Simulation summary

hexagonal yttrium oxide in P3̄m1 (sheared by +5.4% between the [0001] and [112̄0] axes) was studied in r²SCAN, where its mean nearest-neighbour distance equals 2.252 Å, its shortest center-to-vertex distance in the Y coordination polyhedron equals 2.195 Å and its longest Y bond length in the first coordination shell equals 2.650 Å. RuCoNbSi₂ in I4̄m2 was studied in PET-OMat-S (machine-learned potential), where its second-order elastic constant C44 equals 75.44 GPa, its VRH Poisson's ratio equals 0.309, its polycrystalline longitudinal elastic wave velocity v_l equals 6.585 km/s, its transverse elastic wave velocity in the polycrystal equals 3.462 km/s and its elastic Debye temperature θ_D equals 477.8 K. Within B3LYP, GaNaRb₂I₄ in P2/m (P = 2 GPa) is found to have a calculated E_g of 4.18 eV. Within r²SCAN, Ge₅C₃ in Cm ((001) biaxial strain, ε = +2%) (remark: doubtful: two programs disagree under PBEsol) is found to have a (001) out-of-plane strain of -1.247 %. BaPtZn2Ge in I4mm was studied in r²SCAN, where its phonon contribution to the basal-plane electrical resistivity at room temperature equals 30.59 μΩ-cm, its phonon-limited electrical resistivity ρ_c at room temperature equals 18.23 μΩ-cm, its electron-phonon coupling strength λ equals 0.415 and its electron mean free path at room temperature equals 9.124 nm. iron monoboride (FeB) in Cmcm ((001) biaxial strain, ε = -1.2%) was studied in PBEsol, where its density of electronic states g(E) within roughly 0.2 eV on either side of the Fermi level equals 0.811 states/eV per atom, its average Fermi velocity equals 2.344 10⁵ m/s, its spin polarization near the Fermi level equals -61.87 %, its highest spin moment of any atom equals 1.098 μB, its E_strained − E_unstrained equals 2.379 meV per atom and its mean in-plane stress σ_∥ (positive = tensile) equals -3.774 GPa. In the lab, unstrained FeB (Pnma) shows an ordered moment of 1.1 μB (for Fe, 4 K, magnetisation). Within r²SCAN, Bi₂In₅YO₁₄ in C2/m (remark: doubtful) is found to have an orientationally averaged effective hole mass (harmonic average) of 1.274 m_e. SrNiAuZn in R3m (on the lattice of SrNiCuZn) was studied in HSE06, where its minimum optical phonon frequency ω_min at the Γ point (imaginary modes negative) equals 84.55 cm^-1. lanthanum orthoantimonate (LaSbO₄) in I4₁/a was studied in r²SCAN (remark: without LO-TO splitting), where its highest optical phonon frequency at Γ equals 746 cm^-1. Within r²SCAN, wurtzite indium antimonide (+1.5% axial strain in the [0001] direction) is found to have an a of 4.611 Å, a lattice constant c of 7.724 Å, a crystal density of 5.525 g/cm^3, a mean nearest-neighbour distance of 2.841 Å, a shortest center-to-vertex distance in the Sb coordination polyhedron of 2.841 Å and a longest Sb bond length in the first coordination shell of 2.868 Å. As measured, InSb (P63mc) has a = 4.571, c = 7.522 Å (nanostructure, X-ray diffraction). As measured, unstrained InSb (F-43m) has a density of 5.78 g/cm³ (300 K). Within r²SCAN, Zn₃Pt in P6̄m2 is found to have a bulk resistivity × MFP, basal plane of 10.06 10⁻¹⁶ Ω m² and a ρ × λ parallel to the c axis of 9.331 10⁻¹⁶ Ω m². Within HSE06, K2PtS2 in Cmc21 (at 4 GPa) is found to have a calculated E_g of 2.52 eV. Within MACE-MPA-0+D3(BJ) (machine-learned potential), CaO4Br2 in Ccce is found to have a Voigt–Reuss–Hill shear modulus of 14.32 GPa, an aggregate Young's modulus Y (VRH) of 34.52 GPa and a VRH Poisson's ratio of 0.205. Within r2SCAN+rVV10, CoCuP in P4/nmm is found to have an average volume per atom of 11.7 Å3/atom. Al₄Pt₅AgLa₂ in Cmmm was studied in PET-OMat-S (machine-learned potential), where its average volume per atom equals 18.8 Å3/atom. Within HSE06, K3VSe4 in I-43m (on the lattice of Tl3VSe4) is found to have a mean nearest-neighbour distance of 2.626 Å and a ⟨d⟩ from the K site to its 4 NNs of 3.214 Å. Within PET-OMat-S (machine-learned potential), PdTiS₂ in R3̄m is found to have an average volume per atom of 18.3 Å3/atom. Within r²SCAN, TiW₂Ta in Imm2 (at the lattice parameters of TaW₂Mo) is found to have a minimum optical phonon frequency ω_min at the Γ point (imaginary modes negative) of 134.9 cm^-1. Within PBEsol, NaAs3 in R-3m is found to have an average volume per atom of 33.2 Å3/atom. Sc₄SiSe₃ in I4/mmm (uniaxial strain ∥ [100]: +2%, transverse dimensions constant) was studied in PET-OMAD-S (machine-learned potential) (remark: without LO-TO splitting), where its highest optical phonon frequency at Γ equals 364 cm^-1. Ag2CdGeS3Se in Cm was studied in PBEsol, where its enthalpy of formation equals -0.32 eV/atom. Within PET-OMat-S (machine-learned potential), ordered Sc₀.₅In₀.₅N in C2/m is found to have a Voigt–Reuss–Hill shear modulus of 104.3 GPa, an aggregate Young's modulus Y (VRH) of 261.6 GPa, a VRH Poisson's ratio of 0.255, a polycrystalline longitudinal elastic wave velocity v_l of 7.068 km/s, a transverse elastic wave velocity in the polycrystal of 4.055 km/s and an elastic Debye temperature θ_D of 581.0 K. ZnLiRbO₂ in I4̄m2 was studied in r²SCAN, where its a equals 3.494 Å, its lattice constant c equals 11.51 Å, its crystal density equals 4.487 g/cm^3 and its mean nearest-neighbour distance equals 2.217 Å. Within r2SCAN-L, HfPbGe2O8 in C2/m is found to have an average volume per atom of 11.4 Å3/atom. CaHOF in R3m (+1.6% biaxial strain in the (0001) plane, other dimensions held) was studied in SevenNet-l3i5 (machine-learned potential) (remark: without LO-TO splitting), where its highest optical phonon frequency at Γ equals 3518 cm^-1. Within r2SCAN+D3(BJ)-ATM, Mg2Sc2MoWO8 in C2/m (-0.75% uniaxial strain along [010]) (remark: not the ground state) is found to have a net magnetic moment μ of 0.00 Bohr magnetons per atom. Within PBEsol+SOC, Fe5Ga in C2/m is found to have a net magnetic moment μ of 1.88 Bohr magnetons per atom. Within AM05, Li2SiSe3 in Cc is found to have an effective mass of electrons of 0.37 m_e. AuMgP in P4/nmm was studied in PBEsol, where its average volume per atom equals 17.6 Å3/atom. ordered CsCuTe₀.₇₅Se₀.₂₅ in Cm was studied in MS-B86bl (remark: doubtful: it includes the strain energy of another functional's geometry), where its enthalpy of formation equals -0.64 eV/atom. Within PET-OMat-S (machine-learned potential), ordered Cd₀.₂₅Hg₀.₅Zn₀.₂₅Te in P4̄m2 is found to have an average volume per atom of 34.8 Å3/atom. silver niobate (AgNbO₃) in P4mm was studied in SevenNet-0 (machine-learned potential), where its average volume per atom equals 13.2 Å3/atom. In the lab, AgNbO3 (Pbcm) shows a volume of 12.15 Å³/atom (292 K, diffraction).